Simulation summary

Sm-211 (BaSm2CuO5) by r2SCAN+rVV10 (remark: 4f moments left out) -> Cu spin moment 0.63 μB
tetragonal copper(II) metaarsenite in P42/mbc by optB86b-vdW -> Cu spin moment 0.62 μB
dolerophanite (copper oxysulfate) by r2SCAN+D4 -> Cu spin moment 0.65 μB [experiment: ordered moment = 0.86 μB (monoclinic dolerophanite, for Cu, 1.5 K, neutron powder diffraction)]
monoclinic CuCd(SeO3)2 in P21/c by r2SCAN0 -> Cu spin moment 0.79 μB
triclinic copper tungstate by HSEsol -> Cu spin moment 0.76 μB [experiment: ordered moment = 0.67 μB (for Cu)]
copper aluminate spinel by HSE06 hybrid DFT -> Cu spin moment 0.78 μB
monoclinic copper(II) fluoride by rVV10 -> Cu spin moment 0.64 μB [experiment: ordered moment = 0.75 μB (monoclinic distorted rutile, for Cu, neutron powder diffraction)]
perovskite potassium copper fluoride in I4/mcm by r2SCAN+rVV10 -> Cu spin moment 0.73 μB [experiment: ordered moment = 0.49 μB (for Cu, neutron diffraction)]